HfZrO4 [Pc], -1.6% biaxial strain in the (001) plane | HSE06@PBE | computed energy gap 6.0 eV
AlB2-type VB2 [P6/mmm] | MACE-MPA-0 (machine-learned potential) | cell volume per atom 8 Å^3/atom; vs experimental value: volume 7.93 Å³/atom (295 K, diffraction)
hexagonal KZnP [P6<sub>3</sub>/mmc, #194] | revPBE | min. optical phonon freq. at Γ (imag. as negative) 48.79 cm-1
rock-salt tin telluride | GGA-PBE | cell volume per atom 33 Å^3/atom; vs experimental value: volume 31.55 Å³/atom (diffraction)